At the DFT-PBEsol level, Nb substituting for Sb in costibite CoSbS (Pmn21) (1 in 8) shows an average DOS within approximately ±0.4 eV of the Fermi level of 0.228 states/eV per atom. According to r²SCAN+rVV10, a (10-10) slab of TaGeC2 (P6_3mc, #186) (thickness t = 14.1 Å) (remark: doubtful: it includes the strain energy of another functional's geometry) has a specific surface energy of 1.9 J/m². At the DFT-r2SCAN level, As substituting for Sn (site 1 of 2) in SnGe3 (Pmn2_1, #31) (on 1 of 8 sublattice sites) shows a ΔE_sub of 0.3 eV. According to DFT-r2SCAN, a (110) slab of AlInN2 (I-42d, #122) (thickness t = 10.0 Å) has an ionization potential (IP) of 5.5 eV. According to DFT (LDA), D024 Pd3Ti (P6_3/mmc, #194) (remark: doubtful: it includes the strain energy of another functional's geometry) has an enthalpy of formation of -0.7 eV/atom. Experimentally, Pd3Ti (P63/mmc) has a formation enthalpy of -0.6737 eV/atom (powder, direct synthesis calorimetry). At the LDA+SOC level, a (010) slab of SnGeTe2 (Cm, #8) (thickness t = 8.6 Å) (remark: doubtful: it includes the strain energy of another functional's geometry) shows a specific surface energy of 0.4 J/m². According to DFT-r2SCAN, the (11-20) surface of wurtzite InAs (P63mc) (10.7 Å film) has an E_vac − E_CBM of 4.1 eV. As measured, InAs (cubic, F-43m) has an electron affinity of 4.9 eV. At the PET-OMat-S (machine-learned potential) level, a neutral vacant Pd site in pyrite-type PdAs2 (As-rich case, periodic cell with 24 atoms) shows a formation energy E_f of 2.3 eV.